Computed values

InCu₇ in Fm3̄m by PET-OMAD-S (machine-learned potential) -> mean atomic volume 12.6 Å^3/atom
PbSnO₃ (lead metastannate) in R3c by PET-OMat-S (machine-learned potential) -> mean atomic volume 14.2 Å^3/atom; vs observed: PbSnO3 (Fd-3m): volume = 15.39 Å³/atom (diffraction)
BeCdMg₄S₆ in P2/m by DFT-PBEsol -> mean atomic volume 17.0 Å^3/atom
Ga4NP2As in P3m1 by DFT-r2SCAN -> mean atomic volume 18.6 Å^3/atom
ordered Mg₀.₄Zn₀.₆S in Imm2, -0.5% [010] uniaxial strain by DFT-PBEsol -> mean atomic volume 20.5 Å^3/atom
HgLi₂SiSSe₃ in Cm by MACE-MPA-0 (machine-learned potential) -> mean atomic volume 23.8 Å^3/atom
RuMnTa₂ in P4/mmm by SOGGA -> mean atomic volume 14.6 Å^3/atom
Pd₂ZrO₆ in P3̄1m by MS2 -> mean atomic volume 11.3 Å^3/atom
IrNbPb₂O₆ in P4/mmm, P4/mmm-ordered, unlike-pair fraction 33% by DFT-PBEsol -> mean atomic volume 12.9 Å^3/atom
C₅H₄N₂O₂ in P2₁/m, under 3 GPa by r2SCAN+D3(BJ) -> mean atomic volume 8.4 Å^3/atom; vs observed: C5H4N2O2 (P21/m) at ambient pressure: volume = 10.17 Å³/atom (293 K, diffraction)
Au₂Pd₆Cr in C2/m by DFT-HSE06 (remark: not the ground state) -> mean atomic volume 15.6 Å^3/atom
Pt₂ZrVS₈ in P3m1 by r2SCAN+D3(BJ) -> mean atomic volume 19.3 Å^3/atom
C8H18N4O6 in P21/c, at 0.5 GPa by r2SCAN+D3(BJ) -> mean atomic volume 7.8 Å^3/atom; vs observed: C8H18N4O6 (P21/c) at ambient pressure: volume = 8.67 Å³/atom (100 K, diffraction)
TaNaLi₂Se₂S₂ in Fmm2 by DFT-PBEsol -> mean atomic volume 24.3 Å^3/atom
Co3CuAl2 in P3m1 by DFT-r2SCAN (remark: doubtful) -> mean atomic volume 12.1 Å^3/atom
AgTmSe₂ in P4̄2₁m by DFT-PBEsol -> mean atomic volume 23.3 Å^3/atom
ordered Pd₄Ga₃Sn₀.₅Ge₀.₅ in R3, biaxially strained by +1% in the (0001) plane by PET-OMAD-S (machine-learned potential) -> mean atomic volume 15.2 Å^3/atom
FeAlO₃ in R3̄c by rigid-ion Morse (force field) -> mean atomic volume 9.4 Å^3/atom; vs observed: FeAlO3 (Pna21): volume = 9.85 Å³/atom (298 K, diffraction)
Cu₁₄MnGe in P4/mmm by DFT-PBEsol -> mean atomic volume 11.7 Å^3/atom
CuNi₂ in Immm by DFT-HSE06 -> mean atomic volume 11.7 Å^3/atom
MoHgF₆ in P6₃/mmc by PET-OMat-S (machine-learned potential) (remark: doubtful: it relaxed to a cell whose proportions differ from the given one's by over 8%) -> mean atomic volume 24.9 Å^3/atom
InGa3NSb3 in P3m1 by SevenNet-0 (machine-learned potential) -> mean atomic volume 27.0 Å^3/atom
Cu₁₀Ag₄PtNi in Pm, -1.5% [001] uniaxial strain by DFT-PBEsol -> mean atomic volume 12.9 Å^3/atom
ZnLuPO in R3̄m, -1.2% [0001] uniaxial strain by MACE-MPA-0 (machine-learned potential) -> mean atomic volume 15.9 Å^3/atom